Calculated properties

CuAlO2 (R-3m) (on the lattice of CuRhO2) was studied in DFT (PBEsol), where its lowest Γ-point phonon frequency excluding acoustic modes (imaginary reported as negative) equals 156.1 cm⁻¹, its one-third of the trace of the high-frequency dielectric tensor equals 5.275, its static refractive index n(0) averaged over directions equals 2.297 and its extraordinary minus ordinary refractive index equals -0.253. When unstrained CuAlO2 (R-3m) is measured, the electronic permittivity is 3.6 (single crystal, along c, refractive index from interference fringes).
HfAg (P4/nmm) was studied in MACE-MPA-0 (machine-learned potential), where its lowest Γ-point phonon frequency excluding acoustic modes (imaginary reported as negative) equals 112.4 cm⁻¹.
B1 LiCl ((001) plane strained biaxially by +2%, remaining dimensions unchanged) was studied in r²SCAN+D3(BJ) (remark: doubtful), where its lowest Γ-point phonon frequency excluding acoustic modes (imaginary reported as negative) equals 145.6 cm⁻¹.
Within MACE-MPA-0+D3(BJ) (machine-learned potential), TlGaSSe (P3m1) is found to have a lowest Γ-point phonon frequency excluding acoustic modes (imaginary reported as negative) of 17.93 cm⁻¹.